DFT results

CuAuAg7 (space group P312); HISS; theoretical bandgap energy 0.0 eV
Cd2HgSeTe2 (space group Cmc21); HSE12; theoretical bandgap energy 1.2 eV
Ca2MgSe3 (space group Immm); HSE; theoretical bandgap energy 3.2 eV
(100) Ba2GaAsP surface (space group Pmmn), 8.6 Å thick layer; HSE; theoretical bandgap energy 1.5 eV
(010) KTlCdSnTe4 surface (space group I222), 12.6 Å thick layer; HSEsol; theoretical bandgap energy 2.0 eV
ordered GaSe0.5S0.5 (space group P-3m1), isolated sheet, 1L; rev-vdW-DF2; theoretical bandgap energy 2.1 eV
(010) Ba2SrAl2As4 surface (space group C2/m), 6.2 Å thick layer; HSE; theoretical bandgap energy 0.6 eV
RbMnVCl6 (space group P312); GGA-PBEsol; theoretical bandgap energy 0.0 eV
(111) Sc6Si2C surface (space group Fm-3m), 15.0 Å thick layer; r²SCAN; theoretical bandgap energy 0.0 eV
(100) ordered AgIn0.5Ga0.5Te2 surface (space group I-42m), 6.3 Å thick layer; GGA-PBEsol; theoretical bandgap energy 0.9 eV; vs experiment: AgIn0.5Ga0.5Te2 (alloy, I-42d): band gap = 1.16 eV (film, 295 K, optical absorption edge)
niobium, (111)-oriented film, with a thickness of about 11 Å; HSE; theoretical bandgap energy 0.0 eV
Cr8Ni (space group C2/m); GGA-PBEsol; theoretical bandgap energy 0.0 eV